Simulation summary

Compound	Symmetry	Case	Theory	Remark	Result	measured
Ti2WMoTe8	P-6m2	+0.8% uniaxial strain along [1-100]	rev-vdW-DF2	-	cell volume per atom 26.4 Å³ per atom	-
ordered Zr$_{0.5}$Ti$_{0.5}$VCo$_2$Si$_2$	Pm, No. 6	-1% (001) biaxial strain	DFT-PBE	-	cell volume per atom 12.8 Å³ per atom	-
Mo1 Se4 Ta1	P$\bar{6}$m2, No. 187	-	LAK	-	mean density of states in a window of roughly ±0.2 eV centred on E$_F$ 0.396 states/eV per atom	-
ordered VSe$_{0.5}$S$_{0.5}$	P$\bar{6}$m2, No. 187	-	PET-OMat-S (machine-learned potential)	-	bulk modulus 105 GPa	-
RuCuAl4	Cmmm	-	LAK	doubtful: it includes the strain energy of another functional's geometry	formation energy per atom -0.40 eV atom⁻¹	-
As1 In1 Ni2 O6	R3, No. 146	fixed InSbNi$_2$O$_6$ cell	DFT-PBE	-	net magnetization 0.01 μ_B/atom	-
C15 ZrV2	Fd-3m	+1% biaxial strain in the (110) plane	AM05	-	mean density of states in a window of roughly ±0.2 eV centred on E$_F$ 1.905 states/eV per atom	-
Na2CuF4	P21/c	+1.5% biaxial strain in the (100) plane, other dimensions held	DFT-PBEsol	doubtful	orientationally averaged effective hole mass (harmonic average) 7.672 mₑ	-
Bi3 Ge4 In1 Te10	Pm, No. 6	-	DFT-r2SCAN	-	average distance from the In site to its 6 nearest neighbors 3.075 Å	-
Cd1 Mn3 Te4	P$\bar{3}$m1, No. 164	spin-restricted	DFT-PBE	-	cell volume per atom 20.6 Å³ per atom	-
Ge1 Sb1 Sc1 Te4	Cmme, No. 67	-	SevenNet-0 (machine-learned potential)	-	cell volume per atom 30.9 Å³ per atom	-
Sn7Si5	P3m1	-3% biaxial strain in the (0001) plane	LAK	-	cell volume per atom 28.5 Å³ per atom	-
Co3Bi2S2	C2/m	-	DFT-PBE	-	net magnetization 0.14 μ_B/atom	-
Ga3ScO6	R3	-	DFT-PBE	-	calculated smallest direct gap 3.075 eV	-
ordered MgS$_{0.2}$Se$_{0.6}$Te$_{0.2}$	Imm2, No. 44	-	DFT-PBE	-	electron effective mass 0.21 mₑ	-
AlGa2P3	I-4m2	+1% biaxial strain in the (001) plane	SevenNet-l3i5 (machine-learned potential)	-	cell volume per atom 21.0 Å³ per atom	-
NiAs-type manganese arsenide	-	-	DFT-r2SCAN	-	cell volume per atom 17.3 Å³ per atom	MnAs (Pnma): volume = 16.73 Å³/atom (diffraction)
B2 Mn1 Ta1	Amm2, No. 38	-	DFT-r2SCAN	-	net magnetization 0.56 μ_B/atom	-
Cu1 O3 Ta1	Cmcm, No. 63	-	DFT-PBE	doubtful	orientationally averaged effective hole mass (harmonic average) 1.429 mₑ; longitudinal wave velocity of the polycrystalline aggregate 3.450 km/s; aggregate shear-wave velocity V$_S$ 1.587 km/s; elastic-constant Debye temperature T$_D$ 208.4 K	-
Sn3Se4S2	-	sheet, -1% uniaxial strain in its plane, at right angles to a shortest lattice vector	DFT-PBE	-	orientationally averaged effective hole mass (harmonic average) 0.409 mₑ; E(ε) − E(0) 0.816 meV/atom; uniaxial membrane stress (negative in compression) -0.615 N/m	-
Cu1 Ni1	Cmmm, No. 65	under 6 GPa	PET-OMat-S (machine-learned potential)	-	cell volume per atom 10.9 Å³ per atom	-
ordered ZnS$_{0.5}$Se$_{0.5}$	P$\bar{4}$m2, No. 115	-	Stillinger-Weber (force field)	-	relative total energy (P3m1 phase taken as zero) -0.80 meV/atom	-
N7 Ta1 W6	R$\bar{3}$, No. 148	-	optB88-vdW	doubtful: it includes the strain energy of another functional's geometry	formation energy per atom -0.35 eV atom⁻¹	-
Lu1 Ni5	P6/mmm, No. 191	-	DFT-PBEsol	-	net magnetization 0.22 μ_B/atom	-